DFT results

With DFT-PBEsol, we obtain for Hf$_2$CoIn [P4/mmm] (spin-unpolarized) a lattice constant a of 3.039 Å, a length of lattice vector c of 7.819 Å, a ρ of 12.21 g/cm³ and an average distance from each atom to its closest neighbor of 2.768 Å.

With DFT (r2SCAN), we obtain for HfZrTiNi4As3P [Pm] (-2% biaxial strain in the (001) plane) a lattice constant a of 6.142 Å, a b-axis length of 3.634 Å, a length of lattice vector c of 7.243 Å, a ρ of 8.301 g/cm³, an average distance from each atom to its closest neighbor of 2.400 Å and a min. As–1NN distance of 2.318 Å.

With DFT-PBEsol, we obtain for Co$_{10}$NiPtAl$_4$ [Imm2] (uniaxially strained by -1.5% along [100]) a lattice constant a of 4.941 Å, a b-axis length of 8.175 Å, a length of lattice vector c of 8.910 Å, a ρ of 8.777 g/cm³, an average distance from each atom to its closest neighbor of 2.429 Å and a min. Ni–1NN distance of 2.449 Å.

Calculations on BaNaAlF$_6$ [P312] (pressure: 1.5 GPa) with hybrid DFT (HSE06) yield a lattice constant a of 5.476 Å, a length of lattice vector c of 5.244 Å, a ρ of 3.674 g/cm³, an average distance from each atom to its closest neighbor of 1.948 Å and an avg. NN distance at the Na site (6 neighbors) of 2.240 Å.

Calculations on LuGaB2O6 [R-3] (-3% biaxial strain in the (0001) plane) with DFT (r2SCAN) yield a lattice constant a of 4.597 Å, a length of lattice vector c of 15.78 Å, a ρ of 6.250 g/cm³, an average distance from each atom to its closest neighbor of 1.512 Å, a min. O–1NN distance of 1.367 Å and a longest O bond length in the first coordination shell of 1.367 Å.

Calculations on Sn$_5$C$_4$O [Immm] (+3% biaxial strain parallel to (001)) with DFT (r2SCAN) yield a lattice constant a of 3.525 Å, a b-axis length of 4.848 Å, a length of lattice vector c of 16.97 Å, a ρ of 7.534 g/cm³, an average distance from each atom to its closest neighbor of 2.381 Å and a min. C–1NN distance of 2.350 Å.

With hybrid DFT (HSE06), we obtain for Li$_2$ThBi$_2$ [P-3m1] (pressure: 1 GPa) a lattice constant a of 4.597 Å, a length of lattice vector c of 7.516 Å, a ρ of 8.013 g/cm³, an average distance from each atom to its closest neighbor of 2.906 Å, a min. Li–1NN distance of 2.825 Å and a longest Li bond length in the first coordination shell of 3.269 Å.

With DFT-PBEsol, we obtain for BaSrZr$_2$O$_6$ [I-42m] a lattice constant a of 5.812 Å, a length of lattice vector c of 8.364 Å, a ρ of 5.918 g/cm³ and an average distance from each atom to its closest neighbor of 2.209 Å.

With HSE06+D3, we obtain for C$_4$Br$_4$S$_3$ [P-1] (pressure: 3 GPa) a lattice constant a of 7.376 Å, a b-axis length of 7.871 Å, a length of lattice vector c of 8.631 Å, a ρ of 3.495 g/cm³, an average distance from each atom to its closest neighbor of 1.701 Å and a min. S–1NN distance of 1.703 Å.

With DFT-PBEsol, we obtain for CoPd2Ni9 [P4/mmm] a lattice constant a of 3.550 Å, a length of lattice vector c of 10.61 Å, a ρ of 9.936 g/cm³ and an average distance from each atom to its closest neighbor of 2.472 Å.

With r2SCAN+rVV10, we obtain for Sn$_3$Zr$_2$SSe$_9$ [P3m1] a lattice constant a of 3.798 Å, a length of lattice vector c of 30.92 Å, a ρ of 5.509 g/cm³ and an average distance from each atom to its closest neighbor of 2.690 Å.

Calculations on CoAl$_3$ [P6$_3$/mmc] (uniaxially strained by +0.75% along [0001]) with DFT (r2SCAN) yield a lattice constant a of 4.112 Å, a length of lattice vector c of 7.557 Å, a ρ of 4.197 g/cm³, an average distance from each atom to its closest neighbor of 2.425 Å, a min. Al–1NN distance of 2.374 Å and a longest Al bond length in the first coordination shell of 2.708 Å.

Calculations on HfZrZn$_2$Ga$_4$ [I4/mmm] (-0.5% biaxial strain parallel to (110)) with DFT (r2SCAN) yield a lattice constant a of 5.724 Å, a length of lattice vector c of 7.913 Å, a ρ of 8.702 g/cm³, an average distance from each atom to its closest neighbor of 2.824 Å, a min. Hf–1NN distance of 2.824 Å and a longest Hf bond length in the first coordination shell of 2.862 Å.

With DFT (r2SCAN), we obtain for BaMgAu$_2$Zn [F222] (I-4m2 atomic arrangement) a lattice constant a of 6.193 Å, a b-axis length of 6.212 Å, a length of lattice vector c of 12.40 Å, a ρ of 8.647 g/cm³ and an average distance from each atom to its closest neighbor of 2.854 Å.

With DFT (r2SCAN), we obtain for Ni$_3$InSnS$_2$ [R-3m] (+0.75% biaxial strain parallel to (0001)) a lattice constant a of 5.438 Å, a length of lattice vector c of 13.27 Å, a ρ of 6.945 g/cm³, an average distance from each atom to its closest neighbor of 2.323 Å, a min. In–1NN distance of 2.712 Å and a longest In bond length in the first coordination shell of 2.712 Å.

Calculations on marcasite FeS2 [Pnnm] with DFT (r2SCAN) yield a lattice constant a of 4.428 Å, a b-axis length of 5.401 Å, a length of lattice vector c of 3.380 Å, a ρ of 4.929 g/cm³ and an average distance from each atom to its closest neighbor of 2.213 Å. When it is measured, a = 4.447, b = 5.429, c = 3.385 Å (marcasite, single crystal, 160 K, Pnnm setting, single-crystal X-ray diffraction, on the paper's own axes) and the density is 4.87 g/cm³ (marcasite, 298 K).

With DFT (r2SCAN), we obtain for Ga$_4$AlN$_2$As$_3$ [R3m] (pressure: 5 GPa) a lattice constant a of 3.607 Å, a length of lattice vector c of 44.99 Å, a ρ of 5.489 g/cm³, an average distance from each atom to its closest neighbor of 2.146 Å, a min. As–1NN distance of 2.311 Å and a longest As bond length in the first coordination shell of 2.407 Å.

With DFT (r2SCAN), we obtain for Bi$_2$FeAlO$_6$ [P4/mmm] a lattice constant a of 5.336 Å, a length of lattice vector c of 3.819 Å, a ρ of 9.113 g/cm³ and an average distance from each atom to its closest neighbor of 2.039 Å.

Calculations on PbGe$_2$F$_6$ [C2/m] with DFT (r2SCAN) yield a lattice constant a of 9.965 Å, a b-axis length of 6.815 Å, a length of lattice vector c of 4.516 Å, a ρ of 5.123 g/cm³, an average distance from each atom to its closest neighbor of 1.941 Å and a conventional unit-cell parameter β of 99.63 deg.

Calculations on Cu$_2$HfTe$_3$ [C2/m] (uniaxially strained by -2.4% along [100]) with hybrid DFT (HSE06) yield a lattice constant a of 19.89 Å, a b-axis length of 4.108 Å, a length of lattice vector c of 7.319 Å, a ρ of 7.702 g/cm³, an average distance from each atom to its closest neighbor of 2.622 Å and a min. Te–1NN distance of 2.594 Å. Experimentally, Cu2HfTe3 (C2/m) has a = 20.188, b = 4.054, c = 7.216 Å (crystal structure determination, on the paper's own axes).

With r2SCAN+D3(BJ), we obtain for NbS2 [P-6m2] a lattice constant a of 3.330 Å, a length of lattice vector c of 24.01 Å, a ρ of 4.524 g/cm³, an average distance from each atom to its closest neighbor of 2.470 Å, a min. S–1NN distance of 2.467 Å and a longest S bond length in the first coordination shell of 2.473 Å. Experiment gives NbS2 (P-6m2) a = 3.31 Å (film, 1 layer). Experiment gives NbS2 (phase not stated) a density of 4.4 g/cm³.

With DFT-PBEsol, we obtain for Fe3Pt12Al [P4/mmm] (+1.5% biaxial strain in the (001) plane) a lattice constant a of 3.927 Å, a length of lattice vector c of 15.10 Å, a ρ of 18.08 g/cm³, an average distance from each atom to its closest neighbor of 2.716 Å, a min. Fe–1NN distance of 2.708 Å and a longest Fe bond length in the first coordination shell of 2.777 Å.

Calculations on NaLiB$_2$C$_2$ [P-6m2] (uniaxially strained by +1% along [0001]) with DFT (r2SCAN) yield a lattice constant a of 2.774 Å, a length of lattice vector c of 30.91 Å, a ρ of 2.437 g/cm³, an average distance from each atom to its closest neighbor of 1.904 Å, a min. Li–1NN distance of 2.379 Å and a longest Li bond length in the first coordination shell of 2.387 Å.

Calculations on MnS$_6$F$_2$ [C2/m] (spin-unpolarized) with r2SCAN+rVV10 yield a lattice constant a of 8.170 Å, a b-axis length of 10.79 Å, a length of lattice vector c of 3.440 Å, a ρ of 3.137 g/cm³ and an average distance from each atom to its closest neighbor of 2.055 Å.